First-principles data

[PET-MAD-S 1.6 (machine-learned potential)] Ag5Si (Amm2), +3% uniaxial strain along [100]: energy relative to the unstrained cell = 4.740 meV/atom, uniaxial stress, positive in tension = 2.784 GPa
[r2SCAN meta-GGA] Sr₄CaO₅ (I4/m, tetragonal): formation energy = -3.04 eV/atom
[DFT (PBEsol)] Si₄CSn₂Ge (P1, triclinic): volume = 19.6 Å³/atom
[DFT (PBEsol)] AuAl (P21/m), +1% uniaxial strain along [001]: density of states within about 0.2 eV of the Fermi level = 0.233 states/eV per atom, energy relative to the unstrained cell = 0.799 meV/atom, uniaxial stress, positive in tension = 1.427 GPa
[LAK] CaTaNO₂ (I4/mcm, tetragonal): hole mass (harmonic mean over directions) = 0.396 m_e
[DFT (PBEsol)] MgZrIn (P4/nmm, tetragonal): bulk modulus = 65 GPa
[SevenNet-0+D3(BJ) (machine-learned potential)] HfSn₄S₄Se₆ (P3m1, trigonal), -1% (0001) biaxial strain: volume = 23.6 Å³/atom
[HSE06 hybrid DFT] BaAuSn₃ (I4mm, tetragonal), -1% (001) biaxial strain: density of states within about 0.2 eV of the Fermi level = 0.201 states/eV per atom
[MACE-MPA-0 (machine-learned potential)] ScHf₂As (Cmcm, orthorhombic): shear modulus (Hill average) = 44.91 GPa, Young's modulus (Hill average) = 116.9 GPa, Poisson's ratio (Hill average) = 0.302, longitudinal speed of sound in a polycrystal = 4.044 km/s, transverse speed of sound in a polycrystal = 2.154 km/s, elastic Debye temperature = 262.0 K
[PET-OMat-S (machine-learned potential)] MoW₂Se₃Te₃ (P3m1, trigonal) (remark: doubtful: it includes the strain energy of another functional's geometry): formation energy = -0.14 eV/atom
[PET-OMat-S (machine-learned potential)] Hf₄Ru₃Co (Pmmm, orthorhombic): formation energy = -0.68 eV/atom
[SCAN] FePt (R-3m, rhombohedral): formation energy = -0.29 eV/atom; vs lab value: FePt (P4/mmm): formation enthalpy = -45.9 kJ/mol (give or take 0.02)
[mBJ] IrSbP (P2₁/c, monoclinic), +1.6% (001) biaxial strain: theoretical smallest direct gap = 1.177 eV
[r2SCAN meta-GGA] TiPd (P4/nmm): elastic constant C13 = 131.2 GPa, elastic constant C33 = 197.8 GPa, elastic constant C44 = 80.40 GPa, Poisson's ratio (Hill average) = 0.353
[HSE06 hybrid DFT] TaPd2Ni (I4/mmm): formation energy = -0.49 eV/atom
[PBEsol+DMFT] CoRh (Pnma, orthorhombic): largest lasting moment of a d shell in the paramagnet = 0.861 μB, largest instantaneous moment of a d shell = 1.697 μB, mass enhancement of the quasiparticles = 1.980
[r²SCAN+rVV10] FePt₃ (I4/mmm, tetragonal), -1.5% (001) biaxial strain: mean in-plane stress, positive in tension = -4.923 GPa
[MEAM (force field)] VPt₇ (Fm-3m, cubic): volume = 14.8 Å³/atom
[r²SCAN+D4] SiS₂ (P6₃/mmc, hexagonal): energy relative to the P6322 structure = 285.8 meV/atom
[HSE06+D3(BJ)] W2HfS2Se4 (P3m1): density of states within about 0.2 eV of the Fermi level = 0.058 states/eV per atom
[r2SCAN meta-GGA] FeNi₉Pd₂ (P4/mmm, tetragonal): density = 9.617 g/cm³, mean distance to the nearest neighbour = 2.499 Å, lattice constant a = 3.580 Å, lattice constant c = 10.74 Å, mean distance from the Pd site to its 12 nearest neighbours = 2.554 Å
[BLYP+D3(BJ)] K₂NaP (P6₃/mmc, hexagonal): formation energy = -0.59 eV/atom
[HSE06 hybrid DFT] MgRuIn (Amm2, orthorhombic), -2.4% (001) biaxial strain (remark: doubtful: the average over energy may be far from the value at the Fermi level itself, and can even change the other way): density of states within about 0.2 eV of the Fermi level = 0.281 states/eV per atom
[PBEsol+DMFT] Co₂Se₃ (R-3, rhombohedral): largest lasting moment of a d shell in the paramagnet = 0.513 μB, largest instantaneous moment of a d shell = 1.466 μB, mass enhancement of the quasiparticles = 1.441